Computed values

formula & symmetry & case & method & result & measured \\
\hline
ZnBe3Se4 & I-42m & - & DFT (r2SCAN) & density 4.59 g/cm³; energy above competing phases 15 meV/atom; cohesive energy 3.77 eV/atom & - \\
orthorhombic CaVO₃ & Pnma & - & r2SCAN+U & magnetic moment 0.00 μB/atom & - \\
YIn3N4 & Cm & - & DFT (r2SCAN) & magnetic moment 0.00 μB/atom & - \\
titanium tin oxide TiSn₉O₂₀ & C2/m & - & DFT (r2SCAN) & shear modulus 100 GPa; Young's modulus 259 GPa & - \\
chalcopyrite ZnSnAs₂ & - & - & DFT (r2SCAN) & relative energy of the α-NaFeO2-type form 275 meV per atom & - \\
O'3-NaNiO2 & C2/m & - & DFT (r2SCAN) & volume 9.8 Å³/atom & volume = 9.98 Å³/atom (diffraction) \\
Rh2O3(II)-type Al₂O₃ & - & - & diffusion Monte Carlo on cohesion (with LDA's fixed nodes, against r2SCAN) & correction by diffusion Monte Carlo to the cohesive energy -0.01 eV per atom & - \\
actinium tin iodide Ac₃SnI₃ & I4₁32 & - & r2SCAN+rVV10 & formation energy -1.37 eV/atom & - \\
Hf3ZrC2 & R-3m & (01-12) surface & DFT (r2SCAN) & surface energy 1.98 J/m2 & - \\
scandium lead sulfide Sc₂PbS & R3m & - & rev-vdW-DF2 & theoretical band gap 0.00 eV & - \\
Fe-Co compound FeCo & R3̄m & - & DFT (r2SCAN) & magnetic moment 2.37 μB/atom & FeCo (Pm-3m): saturation moment per atom = 2.42 μB (ordered alloy) \\
Ni2HfSb & P63/mmc & - & a learned potential, Reuss's bound at 300 K, on a structure that the potential relaxed and DFT didn't & Reuss bulk modulus at 300 K by a learned potential 154.4 GPa & - \\
tin sulfide Sn₅S₆ & C2/m & - & derived from G0W0 from HSE06 & widening of HSE06's gap by G0W0 0.35 eV & - \\
beta-CoSn₃ & - & - & r2SCAN+DMFT at 600 K with a fixed double counting, paramagnetic & paramagnet's gap by DMFT 0.0 eV; mass enhancement by DMFT 1.26; electronic heat capacity coefficient γ by DMFT, per formula unit 5.4 mJ/(mol K²); largest instantaneous local moment along one axis by DMFT 1.38 μB; paramagnet's largest lasting local moment along one axis by DMFT 0.16 μB & CoSn3 (phase not stated): band gap = 0 eV (metallic, no gap) \\
BaPdIn3 & Cmcm & - & DFT (r2SCAN) & magnetic moment 0.00 μB/atom & - \\
CsCl-type ThBi & - & - & DFT (r2SCAN) & volume 30.9 Å³/atom & - \\
Mg-Al compound Mg₂Al & P6₃/mmc & - & DFT (r2SCAN) & magnetic moment 0.00 μB/atom & - \\
beta-Ag2Te & P21/c & - & DFT (r2SCAN) & formation energy -0.10 eV/atom & formation enthalpy = -37.2 kJ/mol (298 K) \\
zirconium zinc carbide Zr₂ZnC & Cmcm & - & derived from VASP (r2SCAN) and from the RPA on formation and cohesion (on r2SCAN's orbitals) & disagreement between the RPA's formation energy and the functional's 0.008 eV per atom & - \\
stannite Cu₂BeSnS₄ & - & - & derived from AFQMC on cohesion (with the RPA's size correction) & correlation contribution to the cohesive energy 1.75 eV per atom & - \\
Ca3GeN3 & R-3 & - & derived from AFQMC on cohesion (with the RPA's size correction) & correlation contribution to the cohesive energy 2.06 eV per atom & - \\
manganese iron silicide Mn₂FeSi & F4̄3m & - & PBEsol+DMFT at 600 K with a fixed double counting & magnetic ions' share of the states at the poorer edge of the gap by DMFT, taken as 0 if there is no gap or a wide band sets it 0.00 % & - \\
CoAl2 & Fd-3m & - & DFT (r2SCAN) & density 4.79 g/cm³; energy above competing phases 45 meV/atom; cohesive energy 4.36 eV/atom; states at Fermi level 0.50 per eV per atom & - \\
Sr₆Sn₂NF & Fm3̄m & - & r2SCAN+rVV10 & volume 28.0 Å³/atom & - \\